Calculations on Ca2Fe2O5 [Ima2] with DFT (r2SCAN) yield a bulk modulus of 136 GPa. With DFT (r2SCAN), we obtain for hexagonal Br1 H2 Sc1 [P-6m2] a bulk modulus of 33 GPa. Calculations on orthorhombic Cu2 In1 Ni1 [Pmmn] with DFT (r2SCAN) yield a bulk modulus of 144 GPa. With DFT (r2SCAN), we obtain for triclinic Al1 Ga6 O28 Si8 Tc1 [P1] a bulk modulus of 127 GPa. In the lab, HgSe (F-43m) shows a bulk modulus of 50 GPa. Calculations on cinnabar-type mercuric selenide with r²SCAN+rVV10 yield a bulk modulus of 25 GPa. With DFT-PBEsol, we obtain for trigonal Cd18 N19 Zr36 [P3m1] a bulk modulus of 132 GPa. With r²SCAN+rVV10, we obtain for monoclinic Bi1 O4 Sc1 [P2/c] a bulk modulus of 153 GPa. Experimentally, CdTiO3 (Pnma) has a bulk modulus of 212 GPa (perovskite, isotropic aggregate). Calculations on CdTiO3 [Pnma] with r²SCAN+U yield a bulk modulus of 210 GPa. Calculations on Pt3Sn [P-6m2] with DFT (r2SCAN) yield a bulk modulus of 217 GPa. With DFT (r2SCAN), we obtain for CoIr6Al [P4/mmm] a bulk modulus of 311 GPa. Calculations on cubic Ru2 Sc1 Ta1 [Fm-3m] with DFT (r2SCAN) yield a bulk modulus of 220 GPa. With DFT (r2SCAN), we obtain for rhombohedral In1 S6 Sc3 [R3] a bulk modulus of 86 GPa. Calculations on tetragonal N5 Ti4 [P-4m2] with DFT (r2SCAN) yield a bulk modulus of 126 GPa. Calculations on rhombohedral Ca21 Hg1 Sn6 Te28 [R-3] with DFT (r2SCAN) yield a bulk modulus of 41 GPa. Calculations on Sc7ZrNiCuGe6 [P-1] with DFT (r2SCAN) yield a bulk modulus of 101 GPa. Calculations on orthorhombic Br1 F3 Ge2 [P2_12_12_1] with r²SCAN+rVV10 yield a bulk modulus of 11 GPa.